First-principles data

| Crystal | Space group | Case | Theory | Cell volume per atom [A^3/atom] | experimental value |
|---|---|---|---|---|---|
| wurtzite ZnS | - | (0001) plane strained biaxially by -0.5% | PET-OMat-S (machine-learned potential) | 20.1 | unstrained ZnS (P63mc): volume 19.81 Å³/atom (diffraction) |
| PdNi | #166 | (0001) plane strained biaxially by +1% | PBEsol | 12.9 | - |
| Gd<sub>3</sub>InN | #221 | - | PBE | 23.3 | volume 23.00 Å³/atom (diffraction) |
| α-Ga<sub>2</sub>O<sub>3</sub> | - | (0001) plane strained biaxially by +0.5% | PET-OMAD-S (machine-learned potential) | 9.8 | unstrained Ga2O3 (C2/m): volume 10.44 Å³/atom (273 K, diffraction) |
| HfGe<sub>2</sub>SiO<sub>8</sub> | #156 | - | AM05 | 22.2 | - |
| PbGe<sub>7</sub> | #25 | - | PBEsol | 24.8 | - |
| Ca<sub>2</sub>HfPtO<sub>6</sub> | #12 | - | PET-OMat-S (machine-learned potential) | 12.3 | - |
| full-Heusler MnCu<sub>2</sub>In | - | - | LDA | 13.8 | volume 15.02 Å³/atom (diffraction) |